Computed values

orthorhombic CsPbCl$_3$ in Pnma
functional: r2SCAN+rVV10
gap slope with pressure: -79.6 meV/GPa
theoretical gap slope with log volume: 1.81 eV
theoretical least direct gap slope with log volume: 1.81 eV
hydrostatic bulk modulus: 22.8 GPa
measured: bulk modulus 25.4 GPa (3D perovskite, single crystal, equation-of-state fit to published single-crystal X-ray data)

thortveitite-type Zn$_2$P$_2$O$_7$
functional: r2SCAN
gap slope with pressure: 45.0 meV/GPa
theoretical gap slope with log volume: -6.02 eV
theoretical least direct gap slope with log volume: -7.39 eV
hydrostatic bulk modulus: 134 GPa

Ba$_2$LaSbO$_6$ in Pn-3
functional: r2SCAN
gap slope with pressure: 79.0 meV/GPa
theoretical gap slope with log volume: -10.2 eV
theoretical least direct gap slope with log volume: -10.2 eV
hydrostatic bulk modulus: 129 GPa

CaPdF$_6$ in R-3
functional: r2SCAN
gap slope with pressure: -10.9 meV/GPa
theoretical gap slope with log volume: 0.21 eV
theoretical least direct gap slope with log volume: -0.27 eV
hydrostatic bulk modulus: 19.5 GPa

AgBiF$_5$ in C2/c
functional: r2SCAN
gap slope with pressure: 8.2 meV/GPa
theoretical gap slope with log volume: -0.45 eV
theoretical least direct gap slope with log volume: -0.75 eV
log moment slope with log volume: -0.24
hydrostatic bulk modulus: 55.1 GPa

NiCoCrO$_4$ in P4$_1$22
functional: r2SCAN+U
gap slope with pressure: -10.0 meV/GPa
theoretical gap slope with log volume: 2.04 eV
theoretical least direct gap slope with log volume: 2.16 eV
log moment slope with log volume: 0.29
hydrostatic bulk modulus: 205 GPa

CaScSi$_3$O$_8$(OH) in P-1
functional: r2SCAN
gap slope with pressure: 38.2 meV/GPa
theoretical gap slope with log volume: -3.18 eV
theoretical least direct gap slope with log volume: -3.61 eV
hydrostatic bulk modulus: 83.4 GPa

BaHfGe$_2$O$_7$ in C2
functional: r2SCAN
gap slope with pressure: 22.7 meV/GPa
theoretical gap slope with log volume: -2.35 eV
hydrostatic bulk modulus: 104 GPa

CuP$_4$O$_{11}$ in P-1
functional: r2SCAN
gap slope with pressure: -17.9 meV/GPa
theoretical gap slope with log volume: 0.59 eV
theoretical least direct gap slope with log volume: 0.68 eV
log moment slope with log volume: -0.02
hydrostatic bulk modulus: 32.8 GPa

CuRhS$_2$ in R3m
functional: r2SCAN
gap slope with pressure: -7.1 meV/GPa
theoretical gap slope with log volume: 0.84 eV
theoretical least direct gap slope with log volume: -1.91 eV
hydrostatic bulk modulus: 118 GPa

NaY(PO4)F in C2/m
functional: r2SCAN
gap slope with pressure: 58.4 meV/GPa
theoretical gap slope with log volume: -6.64 eV
hydrostatic bulk modulus: 114 GPa

InAlP$_2$ in P-4m2
functional: r2SCAN
gap slope with pressure: -21.6 meV/GPa
theoretical gap slope with log volume: 1.71 eV
hydrostatic bulk modulus: 79.1 GPa

Sr$_2$ZrTiO$_6$ in I4/m
functional: r2SCAN
gap slope with pressure: 22.8 meV/GPa
theoretical gap slope with log volume: -3.87 eV
theoretical least direct gap slope with log volume: -4.02 eV
hydrostatic bulk modulus: 170 GPa

SrCr(AsO$_4$)$_2$ in C2/m
functional: r2SCAN+U
gap slope with pressure: 7.6 meV/GPa
theoretical gap slope with log volume: -0.47 eV
theoretical least direct gap slope with log volume: -0.45 eV
log moment slope with log volume: 0.20
hydrostatic bulk modulus: 61.3 GPa

SnNbMoO$_6$ in P4$_2$nm
functional: r2SCAN+U
gap slope with pressure: -13.2 meV/GPa
theoretical gap slope with log volume: 2.79 eV
theoretical least direct gap slope with log volume: 2.76 eV
log moment slope with log volume: 0.15
hydrostatic bulk modulus: 212 GPa

C$_{14}$H$_{10}$MnN$_6$Ni in C2/m
functional: r2SCAN+rVV10
gap slope with pressure: -76.3 meV/GPa
theoretical gap slope with log volume: 0.94 eV
theoretical least direct gap slope with log volume: 1.03 eV
log moment slope with log volume: -0.08
hydrostatic bulk modulus: 12.4 GPa

wurtzite CdO in P63mc
functional: r2SCAN
gap slope with pressure: 5.9 meV/GPa
theoretical gap slope with log volume: -0.54 eV
theoretical least direct gap slope with log volume: -0.54 eV
hydrostatic bulk modulus: 91.5 GPa
measured: CdO (Fm-3m): bulk modulus 140 GPa

AuSbSe$_3$ in C2/m
functional: r2SCAN+rVV10
gap slope with pressure: -162 meV/GPa
theoretical gap slope with log volume: 3.97 eV
theoretical least direct gap slope with log volume: 1.94 eV
hydrostatic bulk modulus: 24.6 GPa

Hg$_2$P$_2$Se$_6$ in C2/c
functional: r2SCAN+rVV10
gap slope with pressure: -52.9 meV/GPa
theoretical gap slope with log volume: 1.23 eV
theoretical least direct gap slope with log volume: 1.13 eV
hydrostatic bulk modulus: 23.3 GPa
measured: bulk modulus 29.7 GPa (synchrotron powder XRD in a diamond anvil cell at room temperature)

Sr$_3$LaTi$_2$O$_8$ in P1
functional: r2SCAN+U
gap slope with pressure: -49.2 meV/GPa
theoretical gap slope with log volume: 6.36 eV
hydrostatic bulk modulus: 129 GPa

ZrSnO$_4$ in I-4m2
functional: r2SCAN
gap slope with pressure: 42.0 meV/GPa
theoretical gap slope with log volume: -7.46 eV
theoretical least direct gap slope with log volume: -9.39 eV
hydrostatic bulk modulus: 177 GPa

Gd$_6$CoCl$_{10}$ in P-1
functional: r2SCAN+rVV10
gap slope with pressure: -28.1 meV/GPa
theoretical gap slope with log volume: 0.60 eV
theoretical least direct gap slope with log volume: 0.49 eV
log moment slope with log volume: 0.03
hydrostatic bulk modulus: 21.2 GPa

Na3Rh(NO2)6 in R-3m
functional: r2SCAN
gap slope with pressure: -22.1 meV/GPa
theoretical gap slope with log volume: 0.82 eV
theoretical least direct gap slope with log volume: 0.79 eV
hydrostatic bulk modulus: 37.2 GPa

MgCr$_2$S$_4$ in P-3m1
functional: r2SCAN+rVV10
gap slope with pressure: -90.9 meV/GPa
theoretical gap slope with log volume: 4.32 eV
theoretical least direct gap slope with log volume: 1.06 eV
log moment slope with log volume: 0.13
hydrostatic bulk modulus: 47.5 GPa